Co2NiSi6 (space group P-3m1) (biaxially strained by -3.6% in the (0001) plane) was studied in GGA-PBE, where its volume equals 12.5 Å³/atom.
Within GGA-PBEsol, nickelous oxide (space group R-3m) is found to have a volume of 8.7 Å³/atom. Experimentally, NiO (Fm-3m) has a volume of 9.12 Å³/atom (diffraction).